DFT results

DFT (PBEsol) run on CsHI2 (space group I4/mcm), -1.5% uniaxial strain along [100] finished: average volume per atom = 40.4 A^3/atom
MACE-MPA-0 (machine-learned potential) run on Hf4N3 (space group R-3m), +1.5% biaxial strain in the (0001) plane finished: average volume per atom = 13.5 A^3/atom
DFT (r2SCAN) run on cobalt germanide Co5Ge (space group P-3m1, trigonal) finished: average volume per atom = 11.3 A^3/atom
rMS-RPBEl run on L12 Pd3Ti finished: average volume per atom = 14.7 A^3/atom [measured: volume 13.94 Å³/atom (diffraction)]